Computed values

| compound | space group | case | functional | remark | result | experimental value |
|---|---|---|---|---|---|---|
| Pt2Mn3Re3 | Amm2 | - | GGA-PBEsol | - | unit-cell parameter a 4.212 Å; length of lattice vector b 5.398 Å; c-axis length 9.292 Å; ρ 17.51 g cm⁻³; mean nearest-neighbor separation 2.504 Å | - |
| GaCuO2 | Cmc21 | external pressure of 2.5 GPa | GGA-PBE | - | volume per atom 11.9 Å³ per atom | GaCuO2 (R-3m) at ambient pressure: volume = 11.32 Å³/atom (diffraction) |
| TiWMo2Si8 | I-4m2 | - | AM05 | - | volume per atom 13.3 Å³ per atom | - |
| Zn4MgO5 | R-3m | (0001) plane strained biaxially by -1% | r²SCAN | - | strain perpendicular to the (0001) plane 0.744 % | - |
| Sc2SSeTe | R3m | - | HSE | - | calculated E_gap 1.68 eV | - |
| BaNa4N2 | I41/amd | external pressure of 4 GPa | PW91 | - | volume per atom 20.3 Å³ per atom | - |
| NiMnVTi | P4mm | - | PET-OMat-S (machine-learned potential) | - | volume per atom 12.7 Å³ per atom | - |
| ZrSe | P63/mmc | - | r²SCAN | without LO-TO splitting | highest optical phonon frequency at Γ 219 cm⁻¹ | - |
| AlScLa2O6 | P4/mmm | external pressure of 2 GPa | GGA-PBE | doubtful | hole eff. mass (directional harmonic avg.) 1.181 m₀ | - |
| NiNaSe2 | C2/c | - | GGA-PBEsol | - | volume per atom 20.7 Å³ per atom | - |
| MgCaAsBr | Pmm2 | - | GGA-PBE | doubtful | hole eff. mass (directional harmonic avg.) 1.839 m₀ | - |
| VTi2S2Se4 | P3m1 | - | PBE+D3(BJ) | - | net spin moment 0.11 μB/atom | - |